First-principles data

compound	space group	case	observed	method	remark	theoretical min. direct gap [eV]
zinc-blende cadmium selenide(110) surface	-	slab thickness = 11.0 Å	bulk CdSe (zincblende, F-43m): band gap 1.7 eV (300 K)	HSE06@PBE	-	1.960
rutile tin dioxide	-	-	band gap 3.6 eV (bulk)	r²SCAN	-	1.584
CdZnSSe	P3m1	(11-20) surface, 8.2 Å film	Cd0.5Zn0.5S0.5Se0.5 (wurtzite, P63mc): band gap 2.45 eV (film, 300 K, optical transmission)	PBEsol	-	1.767
PbZrBr6	P312	sheet, 3 layers	-	HSE06@PBE	-	3.938
rock-salt PbSe	Fm-3m	(001) surface, 15.4 Å film	bulk PbSe (rocksalt, Fm-3m): smallest direct gap 0.29 eV (300 K)	PBEsol	-	0.590
2H-tin disulfide	P-3m1	sheet, 5-layer	bulk SnS2 (P-3m1): smallest direct gap 2.88 eV (optical measurement)	PBE+D3(BJ)	-	1.682
Sr4CuCoN4	C2/m	(100) surface, 18.6 Å film	-	PBEsol	doubtful: the gap is so narrow that the bands may be crossed or inverted	0.145
MgZn2O3	Immm	(001) surface, 13.5 Å film	MgZn2O3 (alloy, P63mc): band gap 3.99 eV (film, optical transmission)	PBEsol	-	0.893